First-principles data

Bi-I / DFT (PBEsol) / average volume per atom: 34.3 Å³/atom; vs observed: volume 34.99 Å³/atom (4 K, diffraction)